Simulation summary

MgO (Fm-3m)
functional: PBE
static relative permittivity: 11
experiment: static permittivity = 9.8 (periclase)

cubic SnSrO₃ (#221), constrained to the SrTiO₃ lattice
functional: PBEsol
static relative permittivity: 26
experiment: unstrained SnSrO3 (Pnma): static permittivity = 12 (ceramic)

InAl3Sb4 (Pmm2), -2.25% biaxial strain in the (100) plane
functional: PBE
remark: doubtful
static relative permittivity: 15

ecandrewsite (TiZnO₃)
functional: PBEsol
static relative permittivity: 25
experiment: static permittivity = 21 (ceramic, microwave frequency)

rhombohedral ZnMgO₂ (#160), (0001) in-plane biaxial strain of +1.2%
functional: PBEsol
static relative permittivity: 8

MgSiN2 (P3m1), +1.5% biaxial strain in the (0001) plane
functional: RPBE
remark: doubtful
static relative permittivity: 10
experiment: unstrained MgSiN2 (Pna21): static permittivity = 10 (powder)

NaI (Fm-3m)
functional: PBEsol
static relative permittivity: 7
experiment: static permittivity = 7.28 (298 K)

monoclinic AlGaIn₂As₄ (#8), constrained to the In₂GaAlP₄ lattice
functional: PBEsol
remark: doubtful
static relative permittivity: 14

rutile MgF₂, (001) in-plane biaxial strain of -3.6%
functional: LDA
static relative permittivity: 5
experiment: unstrained MgF2 (P42/mnm): static permittivity = 5.5

trigonal ZnCdCaS₃ (#156), biaxially strained by +2% in the (0001) plane, cell otherwise fixed
functional: PBE
static relative permittivity: 11

trigonal SnSi₄C₅ (#156)
functional: PBEsol
static relative permittivity: 11

tetragonal Al₂Ga₃As₅ (#119)
functional: PBE
remark: doubtful
static relative permittivity: 15